First-principles data

Within PBE, HfNb3O8 (space group Immm) (+3.6% biaxial strain in the (010) plane) is found to have an atomic volume of 12.9 Å³/atom.
Within PET-OMat-S (machine-learned potential), VMnB₂ (space group #38) is found to have an atomic volume of 8.7 Å³/atom.
Hf2Ti3N5 (space group R-3m) (-1% biaxial strain in the (0001) plane) was studied in CHGNet 0.3.0 (machine-learned potential), where its atomic volume equals 10.4 Å³/atom.
In experiments on C (Fd-3m), the volume is 5.67 Å³/atom (303 K, diffraction). Within WC, carbon (C) (space group #206) is found to have an atomic volume of 5.6 Å³/atom.